DFT results

According to HSE06@PBE, AlInO3 (space group Cc, no. 9) (under uniaxial strain of +3% in the [010] direction) has a theoretical smallest direct gap of 3.868 eV. At the PBE level, Zr3N2O3 (space group Cmc2_1, no. 36) (+1.5% biaxial strain parallel to (001)) shows a theoretical smallest direct gap of 2.817 eV. At the WC level, NaTl3Li4S4 (space group P-43m) shows a theoretical smallest direct gap of 1.337 eV. According to HSE06@PBE, Si5P6O25 (space group R-3, no. 148) (+3.6% biaxial strain parallel to (0001), zero out-of-plane strain) has a theoretical smallest direct gap of 7.030 eV. According to PBE+U, cobaltous fluoride (CoF2) (space group P4_2/mnm, no. 136) (-1.5% biaxial strain parallel to (001)) has a theoretical smallest direct gap of 3.454 eV. According to r2SCAN, InGaAl2N4 (space group Pmm2) has a theoretical smallest direct gap of 2.213 eV. According to PBEsol, matlockite PbFCl has a theoretical smallest direct gap of 3.362 eV. In the lab, it shows a band gap of 5.2 eV (single crystal, reflection spectroscopy). According to HSEsol, ordered Hf0.5Zr0.5Se2 (space group I-4m2, no. 119) (remark: doubtful: the step to a band edge, which was taken from another method's bands, may not hold here) has a theoretical smallest direct gap of 0.580 eV.